DFT results

compound	space group	system	observed	method	remark	result
Li4SbNbO6	C2	-	-	MACE-MPA-0 (machine-learned potential)	-	wavenumber of the lowest-lying optical phonon at the Brillouin zone centre (negative if imaginary) -105.9 cm⁻¹
L12 FePt$_3$	Pm$\bar{3}$m, #221	-	formation enthalpy -82.78 kJ/mol (high-temperature direct synthesis calorimetry)	optB88-vdW	not the ground state; doubtful: it includes the strain energy of another functional's geometry	formation enthalpy -0.2 eV/atom
Fe$_2$CoPd	Pmmm, #47	-	-	MACE-MPA-0 (machine-learned potential)	-	bulk modulus B 172 GPa
K3P	P63/mmc	+5.4% shear strain between [1-100] and [0001]	-	PBE	-	computed direct band gap 0.319 eV
Al$_2$AsBi	P3m1, #156	lattice fixed to that of Al$_2$AsSb	-	PBE0	-	computed direct band gap 1.026 eV
ZrTi3Si4	Cmc21	-	-	PET-OMat-S (machine-learned potential)	-	bulk modulus B 142 GPa
In$_2$GaAlSe$_6$	P$\bar{6}$m2, #187	-	-	LDA	without LO-TO splitting	ω$_{max}$(Γ) 359 cm⁻¹
orthorhombic BaI$_2$	Pnma, #62	-	-	HSE06@PBE	-	computed direct band gap 4.163 eV
NaLiSc$_2$Se$_4$	P4/mmm, #123	-	-	PET-OMAD-S (machine-learned potential)	-	bulk modulus B 61 GPa
Ba$_3$ZrHf$_2$O$_9$	Cmmm, #65	-	-	PBE	-	mean atomic volume 15 A^3/atom
SrSn3O4	Cm	-	-	rev-vdW-DF2	-	calculated density 5.907 g/cm3; average nearest-neighbor distance 2.177 angstrom; lattice parameter along the a axis 5.118 angstrom; cell parameter along the b axis 4.800 angstrom; unit-cell parameter c 11.63 angstrom; lattice angle β of the conventional cell 92.58 °
Ba$_3$Nb$_2$SnO$_9$	P4/mmm, #123	-	-	MACE-MPA-0 (machine-learned potential)	-	wavenumber of the lowest-lying optical phonon at the Brillouin zone centre (negative if imaginary) 62.28 cm⁻¹
Al$_3$P$_2$As	C222$_1$, #20	-	-	PBE	doubtful: it includes the strain energy of another functional's geometry	formation enthalpy -0.6 eV/atom
CuAlTe$_2$	I$\bar{4}$2d, #122	-	-	PBEsol	-	m$_e$* 0.10 m_e
tetragonal SrC$_2$	I4/mmm, #139	uniaxial strain ε = +1% along [001]	unstrained SrC2 (I4/mmm): highest zone-centre phonon 1850 cm⁻¹ (powder)	PET-OMat-S (machine-learned potential)	without LO-TO splitting	ω$_{max}$(Γ) 1843 cm⁻¹
ScN	P6$_3$/mmc, #194	+0.75% (0001) biaxial strain	-	LDA	-	ε$_⊥$ (normal to the (0001) plane) -0.333 %